TaNbN2 in Pbcm, 2 + 2 superlattice; HSE06; V/N 10.5 Å^3/atom
MgPb2SnS4 in C2/m; HSE06; V/N 23.9 Å^3/atom
Ir-Al compound IrAl₅ in P4/mmm; v2-sregTM; density of states within about 0.4 eV of the Fermi energy 0.336 states/eV per atom
CuAgSc₂S₄ (copper silver scandium sulfide) in I-4, superlattice with a 1 + 1 repeat; MACE-MPA-0 (machine-learned potential); B_0 59 GPa
Hf-Mn-Co-Zn compound HfMn₂Co₂Zn in P-4m2, superlattice with a 2 + 2 repeat; PBEsol+SOC; density of states within about 0.4 eV of the Fermi energy 1.118 states/eV per atom; maximum site-projected spin moment 1.124 Bohr magnetons; largest magnitude of the atomic orbital moment μ_L 0.060 Bohr magnetons
Nb-Ni compound NbNi₂ in Fd-3m; SevenNet-l3i5 (machine-learned potential); heat of formation -0.20 eV atom⁻¹
In₂GaAlSb₄ (indium gallium aluminum antimonide) in Cm; LAK; electron band mass 0.05 mₑ
CrB-type BV; PET-OMAD-S (machine-learned potential); V/N 8.9 Å^3/atom [experiment: volume 9.43 Å³/atom (diffraction)]
CoLaPSi in P4/nmm; BLYP; net spin moment 0.09 μB/atom
ordered Cr₂As₀.₅P₀.₅ in P4/nmm, superlattice with a 2 + 2 repeat; PBEsol+DMFT (remark: not the ground state); maximum dynamically screened moment of a d shell in the paramagnetic state 2.805 Bohr magnetons; largest equal-time local magnetic moment of any d shell 3.234 Bohr magnetons
Mn-Pt-Ni compound MnPtNi₆ in P4/mmm, superlattice with a 1 + 1 repeat; PBEsol+DMFT; maximum dynamically screened moment of a d shell in the paramagnetic state 3.430 Bohr magnetons; largest equal-time local magnetic moment of any d shell 3.613 Bohr magnetons
FrCsPtH₂ (francium cesium platinum hydride) in I4mm, superlattice with a 1 + 1 repeat; vdW-DF2 (remark: doubtful); harmonic mean of the directional hole effective masses 3.116 mₑ
Hf-Nb-Sn compound Hf₃Nb₃Sn₂ in R-3, superlattice with a 2 + 2 repeat; r2SCAN+D3(BJ)-ATM; heat of formation -0.26 eV atom⁻¹
BrIO₄Sr₂Y₂ in P4mm, superlattice with a 1 + 1 repeat; PBEsol; heat of formation -2.93 eV atom⁻¹
ClCrS, two-dimensional crystal, bilayer, one layer rotated by 180°, Cl directly above Cl; TM; maximum site-projected spin moment 2.968 Bohr magnetons
Mn-Pd-Pt-Ni compound MnPd₂Pt₂Ni₃ in P4/nmm, superlattice with a 2 + 2 repeat; PET-OMat-S (machine-learned potential); G_H 70.17 GPa; Hill-averaged Young's modulus 183.1 GPa; polycrystalline Poisson's ratio ν (Hill average) 0.305; longitudinal wave velocity of the polycrystalline aggregate 4.427 km/s; polycrystalline shear wave velocity 2.346 km/s; Debye temperature from elastic constants 327.2 K
ZrPdCuIn in P42/mmc; r2SCAN; heat of formation -0.52 eV atom⁻¹
CoNiIr₄Si₄ (cobalt nickel iridium silicide) in P-3m1, superlattice with a 2 + 2 repeat; AM05; V/N 13.1 Å^3/atom
Ni₂Se₆Te in P-31m; r2SCAN; computed E_g 0.00 eV
Sr₂FeRuO₆ (strontium iron ruthenium oxide) in Fm-3m; PBEsol; net spin moment 0.60 μB/atom
Co₂GaGe (cobalt gallium germanide) in Fm-3m; HSE03; computed E_g 0.00 eV
La₂AlFeO₆ (lanthanum aluminum iron oxide) in R-3m, superlattice with a 2 + 2 repeat; PBEsol; net spin moment 0.30 μB/atom
YBiIn₂O₆ (yttrium bismuth indium oxide) in P-6m2, superlattice with a 2 + 2 repeat; PBEsol; harmonic mean of the directional hole effective masses 1.824 mₑ
Zr-Tl-Cd compound ZrTl₃Cd₃ in R-3m, superlattice with a 1 + 1 repeat; HSE06; V/N 25.5 Å^3/atom
ordered Cd₀.₅Hg₀.₅S in P4/mmm, superlattice with a 1 + 1 repeat; CHGNet 0.3.0 (machine-learned potential); V/N 21.3 Å^3/atom
Ag2InGaO4 in P2/m, 1 + 1 superlattice; r2SCAN; electron band mass 0.32 mₑ
Fe-Ni-Au compound FeNiAu₂ in P4mm; r2SCAN (remark: doubtful: it relaxed to a cell whose proportions differ from the given one's by over 8%); heat of formation 0.02 eV atom⁻¹
Sc-Ag-Mg-Cu compound Sc₄Ag₂MgCu in C2/m, superlattice with a 2 + 2 repeat; PBEsol; V/N 19.3 Å^3/atom
MgHgCd₂Se₄ (magnesium mercury cadmium selenide) in I-4, superlattice with a 1 + 1 repeat; HSE06; computed E_g 1.55 eV
GeMoSiTaTi₂ in P4mm, superlattice with a 1 + 1 repeat; HSE06 (remark: doubtful: it includes the strain energy of another functional's geometry); heat of formation -0.43 eV atom⁻¹
ordered V₃Al₀.₅Ga₀.₅ in P-4m2, superlattice with a 2 + 2 repeat; PET-OMat-S (machine-learned potential); heat of formation -0.16 eV atom⁻¹
MnCoFe2 in P4/mmm, 1 + 1 superlattice; MEAM (force field); G_H 78.47 GPa; Hill-averaged Young's modulus 205.7 GPa; polycrystalline Poisson's ratio ν (Hill average) 0.311; longitudinal wave velocity of the polycrystalline aggregate 5.997 km/s; polycrystalline shear wave velocity 3.143 km/s; Debye temperature from elastic constants 459.9 K